Q: What does GGA-PBEsol give for TiMn2 (#227) (spin-parallel state)?
A: The calculated band gap is 0.00 eV.

Task: estimate the r²SCAN result for Pt2AgAuGa4 (#6).
Answer: calculated band gap 0.00 eV

Task: estimate the DD-RSH-CAM result for CuAl3As2Te2 (#115).
Answer: calculated band gap 1.72 eV

Task: estimate the evGW@r²SCAN result for tungsten(IV) selenide (#187).
Answer: calculated band gap 1.97 eV
Measurements on WSe2 (P-6m2) find an optical gap of 1.74 eV (film, 1 layer, 0 K, photoluminescence of the neutral exciton).

Task: estimate the r²SCAN result for Zr4ZnC2Bi (#187) (under biaxial strain of -1% in the (10-10) plane).
Answer: calculated band gap 0.00 eV

Q: What does r²SCANh give for Al5PSb4 (#82)?
A: The calculated band gap is 1.91 eV.

Q: What does PBEsol0 give for scheelite lutetium orthoniobate (under biaxial strain of +2.4% in the (001) plane)?
A: The calculated band gap is 6.09 eV.

Q: What does GGA-PBEsol give for zircon-type hafnium(IV) silicate (-0.75% axial strain in the [110] direction)?
A: The calculated band gap is 5.37 eV.
When unstrained HfSiO4 (amorphous) is measured, the band gap is 6.0 eV.

Q: What does PBEsol+DMFT give for CdSrCrSnO6 (F-43m)?
A: The calculated band gap is 0.29 eV.

Task: estimate the GLLB-SC result for PbTiGeO5 (#15) (at p = 4 GPa).
Answer: calculated band gap 3.22 eV

Task: estimate the HSE result for barium ozonide (#15) (remark: doubtful).
Answer: calculated band gap 1.16 eV

Task: estimate the GGA-PBEsol result for AlB3As4 (R3m) (+3% uniaxial strain along [1-100], other dimensions held).
Answer: calculated band gap 0.00 eV

Task: estimate the HSE result for Ca2Ti2S3O3 (Fmm2).
Answer: calculated band gap 1.33 eV

Q: What does PBEsol+U give for Mg3ZnPb2S4Se2 (#1) (fixed Mg3ZnCd2S4Se2 cell)?
A: The calculated band gap is 1.90 eV.

Task: estimate the revPBE0 result for InPS3 (#71).
Answer: calculated band gap 3.16 eV

Task: estimate the r²SCAN result for Ti2CoPd2Si4 (P-3m1) (+1.6% uniaxial strain along [11-20], other dimensions held).
Answer: calculated band gap 0.00 eV

Task: estimate the HSE result for Cs2ZnS2 (#72).
Answer: calculated band gap 3.66 eV

Q: What does HSE give for Ta2WAl (#123)?
A: The calculated band gap is 0.00 eV.

Task: estimate the SG4 result for Lu3AlTe6 (#148) (remark: doubtful: the gap is so narrow that the bands may be crossed or inverted).
Answer: calculated band gap 0.13 eV

Q: What does GGA-PBEsol give for NiCo6In (#123) (fixed NiCo6Al cell)?
A: The calculated band gap is 0.00 eV.

Task: estimate the r²SCAN result for SrPt4Bi6 (#15).
Answer: calculated band gap 0.00 eV

Task: estimate the r²SCANh result for In5AlAs6 (#6).
Answer: calculated band gap 0.86 eV

Task: estimate the N12-SX result for RbLi2BrCl2 (#71) (-0.8% axial strain in the [010] direction).
Answer: calculated band gap 6.16 eV

Q: What does HSE give for Ca2AlBiO6 (R3)?
A: The calculated band gap is 2.93 eV.